First-principles data

Sr₈O₇(O₂) (C2/c, monoclinic), (203̄) surface by r2SCAN meta-GGA => surface formation energy 0.86 J m⁻²
scandium niobium silicide Sc₂Nb₃Si₄ (Pnma, orthorhombic) by r2SCAN meta-GGA => G 104 GPa, E-modulus 254 GPa
samarium aluminum oxide Sm₃AlO₆ (R3̄, rhombohedral) by r2SCAN+rVV10 => bulk modulus B 159 GPa
CuVO4 (Imma) by r2SCAN meta-GGA => total magnetic moment per atom 0.00 μB/atom
TiMoC2 (R3m) by r2SCAN meta-GGA => formation energy -0.58 eV atom⁻¹
Ba6Bi5AuCl30 (P-1) by HSEsol => theoretical direct band gap 2.07 eV, theoretical E_g^SOC 2.07 eV, crystal density 3.84 g cm⁻³, signed distance to the hull of all other phases (positive above) 54 meV atom⁻¹
silver copper oxide Ag₃Cu₄O₈ (P1̄, triclinic) by r2SCAN meta-GGA => crystal density 6.33 g cm⁻³, signed distance to the hull of all other phases (positive above) 52 meV atom⁻¹, E_coh 3.59 eV atom⁻¹, DOS(E_F) 0.34 per eV per atom
KHg4InGa4Se6S6 (P1) by DD-r2SCANH with spin-orbit coupling => theoretical band-gap energy 2.26 eV
PbTi₁₂Ge₁₁O₄₈ (Cmmm, orthorhombic) by r2SCAN meta-GGA => theoretical band-gap energy 1.68 eV
Cs3ZnF5 (I4/mcm) by r2SCAN+U, scaled to measurement => photoluminescence (PL) emission energy of divalent manganese from r2SCAN with a Hubbard U correction 2.16 eV
Y₃Si₂As (Pmmn, orthorhombic) by r2SCAN meta-GGA => total magnetic moment per atom 0.00 μB/atom
CaMg2F6 (C2/m), (110) surface by r2SCAN meta-GGA => surface formation energy 0.59 J m⁻²
La2CdPdO6 (P21/c) by r2SCAN meta-GGA => volume per atom 13.6 A^3/atom
BaSc₂OTe₂ (P4/mmm, tetragonal) by r2SCAN meta-GGA => formation energy -2.09 eV atom⁻¹
europium iridium carbide Eu₃IrC₄ (C2/m, monoclinic), (311) surface by r2SCAN+rVV10 => work function 2.72 eV
scandium vanadium oxide ScV₇O₁₉ (P6₃mc, hexagonal), Mo_V by the study of a defect in HSE06 (on r2SCAN's structures) => HSE06 donor transition level of the dopant below the conduction-band minimum 0.97 eV, distance of the deepest charge transition level from the closer band edge, calculated with HSE06 0.97 eV
Ag3AuSe2 (I4132) by r2SCAN+rVV10 => formation energy -0.13 eV atom⁻¹; vs experiment: formation enthalpy -77.17 kJ/mol (powder, 298.15 K, EMF of solid-state galvanic cells)
tantalum nickel silicide Ta₃Ni₂Si (Fd3̄m, cubic) by r2SCAN meta-GGA => crystal density 13.32 g cm⁻³, signed distance to the hull of all other phases (positive above) 84 meV atom⁻¹, E_coh 6.73 eV atom⁻¹, DOS(E_F) 0.66 per eV per atom
Sc₈C₃O₆ (P3̄1m, trigonal) by r2SCAN meta-GGA => formation energy -2.58 eV atom⁻¹
ordered Ga₀.₅Al₁.₅O₃ (R3, rhombohedral) by r2SCAN meta-GGA => volume per atom 8.8 A^3/atom
SrGe4O9 (P321) by HSE06, of the electrons alone, at long wavelengths => linear birefringence 0.001, optical refractive index 1.753
V₈Si₃Te₇(011) (Amm2, orthorhombic), slab: large by RPBE => E_ads(H) from RPBE -0.48 eV, RPBE adsorption energy difference E_ads(H) − E_ads(S) 0.50 eV
iron vanadate (P4̄3m, cubic) by r2SCAN, quasi-harmonic to first order => direction-averaged linear expansion coefficient α_L(300 K) computed with the r2SCAN functional -0.2 10⁻⁶/K, linear thermal expansivity α averaged from 300 K to 1000 K using the r2SCAN meta-GGA 0.9 10⁻⁶/K, average Grüneisen parameter at room temperature (r2SCAN) -0.05, r2SCAN thermal pressure coefficient at room temperature -0.12 MPa/K
Cu₃BS₃ (Pnma, orthorhombic) by r2SCAN+rVV10 => volume per atom 15.5 A^3/atom
intermetallic HfCo₂ (P6₃/mmc, hexagonal) by r2SCAN meta-GGA => total magnetic moment per atom 0.76 μB/atom
K2SnTe5 (I4/mcm) by r2SCAN+rVV10 => crystal density 5.03 g cm⁻³, signed distance to the hull of all other phases (positive above) -20 meV atom⁻¹, E_coh 2.88 eV atom⁻¹; vs experiment: density 5.08 g/cm³ (tetragonal, direct density measurement)
aluminum iridium telluride Al₃IrTe₆ (P3̄1c, trigonal), (21̄1̄1) surface by r2SCAN+rVV10 => surface formation energy 0.41 J m⁻²
double perovskite lanthanum magnesium titanate, Agᵢ by the study of a defect (r2SCAN, against HSE06's band edges) => mid-gap defect formation energy in the most favourable chemical-potential limit 5.64 eV, formation energy of interstitial Ag at mid-gap, referenced to elemental Ag 5.64 eV
lithium lanthanum nitride Li₃LaN₂ (Pmc2₁, orthorhombic) by r2SCAN meta-GGA => bulk modulus B 73 GPa
chromium beryllium silicide Cr₂Be₃Si (P4₃32, cubic), (110) surface by r2SCAN meta-GGA => work function 4.85 eV
copper zinc zirconium nitride CuZn₃Zr₄N₈ (Cm, monoclinic) by r2SCAN meta-GGA => G 76 GPa, E-modulus 200 GPa
intermetallic TmLu₃Al₈ (R3m, rhombohedral) by GGA-PBEsol => bulk modulus B 89 GPa